Simulation summary

compound  space group  system  functional  remark  result  measured
Te4O9  R-3  Cd substituting for Te (6-fold site), 1 in 8  PBE0  doubtful: a missing or small moment may come from starting with too little spin, or none  calculated largest gap near EF 2.667 eV; calculated E_gap (HOMO-LUMO) 0.000 eV  -
BiCuS₃Sr  No. 11  (010) surface plane, slab thickness = 5.9 Å  DFT-PBEsol  -  ionization potential (IP) 4.4 eV  -
ordered Ta₀.₅Nb₀.₅O₂F  No. 44  -  DFT-HSE06  -  excess enthalpy over a mechanical mixture of Imma TaO₂F and Imma NbO₂F -1.968 meV atom⁻¹  -
CaO₉Ru₂Sr₃  No. 14  -  PBEsol+SOC  not the ground state; doubtful: the moment doesn't fit the electron count, so bands are partly filled on this k-mesh  largest local spin magnetic moment μ_spin 1.778 μ_B; maximum magnitude of the site-projected orbital moment 0.035 μ_B  ordered moment = 1.77 μB (for Ru, 1.5 K, neutron powder diffraction)